CSe2 (Pnma)
functional: LDA
calculated band gap Eg: 2.32 eV

Sr6AgIn (I4/mmm), -1.5% uniaxial strain along [110]
functional: PBEsol
calculated band gap Eg: 0.00 eV

KCaTi2O6 (P4/mmm)
functional: GAM
calculated band gap Eg: 0.00 eV

SrSnP2O8 (C2/m)
functional: r2SCAN
calculated band gap Eg: 4.62 eV
experimental value: SrSnP2O8 (phase not stated): optical gap 3.76 eV (UV absorption edge, UV-Vis absorption)

SbSnPS6 (R3)
functional: LAK
calculated band gap Eg: 0.72 eV

Pb3ZnSSe3 (Amm2), P = 1 GPa
functional: evGW0@r²SCAN
calculated band gap Eg: 0.83 eV

Ca2Pd3AgGa4 (P-4m2)
functional: r2SCAN
calculated band gap Eg: 0.00 eV

Ni5AuIn9 (P31m)
functional: HSE12s
calculated band gap Eg: 0.00 eV

Hf6CSb (R-3)
functional: HSE06
calculated band gap Eg: 0.00 eV

Ni5PbGe (P4/mmm), on the lattice of Pt5PbGe
functional: HSE06
calculated band gap Eg: 0.00 eV

Sn2SeTe (Pmn21), uniaxial strain ∥ [100]: +2.4%, transverse dimensions constant
functional: HSE06
calculated band gap Eg: 1.07 eV

VNiGe (Pnma)
functional: PBEsol
calculated band gap Eg: 0.00 eV

Al4B3Sb7 (Imm2)
functional: SCAN
calculated band gap Eg: 0.36 eV

Ba2CdO3 (I4/mmm), with the lattice vectors of Sr2CdO3
functional: vdW-DF-C09
calculated band gap Eg: 1.61 eV

Sc2SnN3 (P-3m1)
functional: HSE06
calculated band gap Eg: 0.00 eV

Ba2PtPdSn4 (Amm2)
functional: MS-B86bl
calculated band gap Eg: 0.00 eV

Pt4Rh2NiAl7 (C2/m)
functional: HSE06
calculated band gap Eg: 0.00 eV

NbPd6Cu (Amm2)
functional: r2SCAN
calculated band gap Eg: 0.00 eV

LuSe5 (Cmcm), P = 4.5 GPa
functional: r²SCAN+D3(BJ)
calculated band gap Eg: 0.00 eV

Na2ScTiO4 (P2/m)
functional: LAK
calculated band gap Eg: 0.00 eV

In6PAs5 (R3)
functional: r2SCAN
calculated band gap Eg: 0.28 eV

ZrMoSi2C4 (P3m1)
functional: HSE06
calculated band gap Eg: 0.00 eV

SrLaInO4 (I4mm)
functional: evGW0@r²SCAN
calculated band gap Eg: 4.66 eV

Cs2Te3 (Cmc21), under uniaxial strain of +2% in the [100] direction
functional: AM05
calculated band gap Eg: 0.49 eV

Ta2Mn3Al (P4/mmm), -1.2% biaxial strain parallel to (110)
functional: LDA
calculated band gap Eg: 0.00 eV

NiAu2Sn4 (R-3m)
functional: HSE06
calculated band gap Eg: 0.00 eV

NbW3S7Se (P3m1), P = 4 GPa
functional: r²SCAN+rVV10
calculated band gap Eg: 0.00 eV

BaMgSeSO8 (R3), P = 10 GPa
functional: PBEsol+D3
calculated band gap Eg: 4.60 eV

fcc Ar (Fm-3m), at 4 GPa
functional: LDA
calculated band gap Eg: 8.97 eV
experimental value: Ar (Fm-3m) at ambient pressure: band gap 14.16 eV (limit of the j=3/2 exciton series)

GaAlPAs (Pmm2), -3% biaxial strain in the (001) plane
functional: evGW@r²SCAN
calculated band gap Eg: 1.73 eV

Rb3MnCl5 (I4/mcm)
functional: HISS
calculated band gap Eg: 6.09 eV

SrPbW2O8 (I-4), with the lattice vectors of BaSrW2O8
functional: HSE06
calculated band gap Eg: 5.14 eV